Computed values

DFT-LDA gives tetragonal ordered MgAgSb0.5As0.5 (P-4m2, No. 115) a N(E) within ~0.4 eV of E_F of 0.160 states/eV per atom.
WC predicts that tetragonal Ru2AlSi (P4/mmm, No. 123) has a N(E) within ~0.4 eV of E_F of 0.390 states/eV per atom.
r2SCAN meta-GGA predicts that AlB2-type NbB2 (P6/mmm) (remark: doubtful) has a N(E) within ~0.4 eV of E_F of 0.314 states/eV per atom.
DFT (PBE) gives InW (Pm-3m) a N(E) within ~0.4 eV of E_F of 0.921 states/eV per atom.
LAK predicts that cubic ScPb3Se4 (Pm-3m, No. 221) (remark: doubtful) has a N(E) within ~0.4 eV of E_F of 0.507 states/eV per atom.
vdW-DF-C09 predicts that tetragonal TiNbC2 (P4/mmm, No. 123) (1 + 1 superlattice) has a N(E) within ~0.4 eV of E_F of 0.313 states/eV per atom.
DFT (PBEsol) gives TiNb3C4 (Pm-3m) a N(E) within ~0.4 eV of E_F of 0.335 states/eV per atom and a maximum phonon frequency at Γ (simulation cell) of 616.6 1/cm.
SCAN predicts that tetragonal ScTiN2 (P4/mmm, No. 123) has a N(E) within ~0.4 eV of E_F of 0.276 states/eV per atom and an excess enthalpy over a mechanical mixture of Fm-3m TiN and Fm-3m ScN of 35.35 meV atom⁻¹.
DFT (PBEsol) gives hexagonal AlB2 (aluminum diboride) (P6/mmm, No. 191) a N(E) within ~0.4 eV of E_F of 0.129 states/eV per atom and a maximum phonon frequency at Γ (simulation cell) of 975.8 1/cm.
WC gives B1 zirconium carbide a N(E) within ~0.4 eV of E_F of 0.165 states/eV per atom.
DFT-LDA gives cubic RhPt3 (Pm-3m, No. 221) a N(E) within ~0.4 eV of E_F of 1.567 states/eV per atom.
DFT-LDA predicts that cubic MgAgSb (magnesium silver antimonide) (F-43m, No. 216) has a N(E) within ~0.4 eV of E_F of 0.156 states/eV per atom.
DFT-LDA gives MgSc (R-3m) a N(E) within ~0.4 eV of E_F of 1.112 states/eV per atom.
DFT (PBE) predicts that AlB2-type molybdenum diboride has a N(E) within ~0.4 eV of E_F of 0.491 states/eV per atom.
r2SCAN meta-GGA predicts that WAl5 (P6322) has a N(E) within ~0.4 eV of E_F of 0.173 states/eV per atom.
DFT (PBEsol) gives HfTi3C4 (Pm-3m) a N(E) within ~0.4 eV of E_F of 0.163 states/eV per atom, a Voigt–Reuss–Hill shear modulus of 185.4 GPa, a VRH Young's modulus of 449.1 GPa, a maximum phonon frequency at Γ (simulation cell) of 680.6 1/cm, an excess enthalpy over a mechanical mixture of Fm-3m TiC and Fm-3m HfC of 54.56 meV atom⁻¹ and a Voigt-Reuss-Hill Poisson ratio ν_VRH of 0.211.
BLYP predicts that tetragonal Zr2CN (P4/mmm, No. 123) (1 + 1 superlattice) has a N(E) within ~0.4 eV of E_F of 0.272 states/eV per atom, a Drude plasma energy ħω_p averaged over directions of 5.816 eV, a free-carrier plasma energy in the ab plane of 5.701 eV, a Drude plasma frequency for light polarized along c of 6.041 eV, a bulk resistivity × MFP, directional mean of 11.77 10⁻¹⁶ Ω m² and a ρλ figure of merit for basal-plane transport of 12.07 10⁻¹⁶ Ω m².
DFT-LDA predicts that bcc molybdenum has a N(E) within ~0.4 eV of E_F of 0.648 states/eV per atom.
DFT (PBE) predicts that B1 hafnium nitride has a N(E) within ~0.4 eV of E_F of 0.303 states/eV per atom, a Drude plasma energy ħω_p averaged over directions of 9.147 eV and a bulk resistivity × MFP, directional mean of 6.614 10⁻¹⁶ Ω m². In the lab, HfN (Fm-3m) shows a plasma energy of 8.09 eV (film, 295 K, Drude-Lorentz fit to published optical spectra).
r2SCAN meta-GGA gives tetragonal ZrInN2 (P4/mmm, No. 123) a N(E) within ~0.4 eV of E_F of 0.278 states/eV per atom.
PW91 predicts that rhombohedral LiAg (R-3m, No. 166) has a N(E) within ~0.4 eV of E_F of 0.278 states/eV per atom.
SCAN predicts that cubic YTi3N4 (Pm-3m, No. 221) has a N(E) within ~0.4 eV of E_F of 0.397 states/eV per atom.
DFT (PBEsol) gives cubic Ga4Sb3N (P-43m, No. 215) a N(E) within ~0.4 eV of E_F of 0.378 states/eV per atom, a maximum phonon frequency at Γ (simulation cell) of 409.6 1/cm and an excess enthalpy over a mechanical mixture of F-43m GaSb and F-43m GaN of 291.3 meV atom⁻¹.
DFT (PBE) gives tetragonal AgPb (P4/mmm, No. 123) a N(E) within ~0.4 eV of E_F of 0.365 states/eV per atom.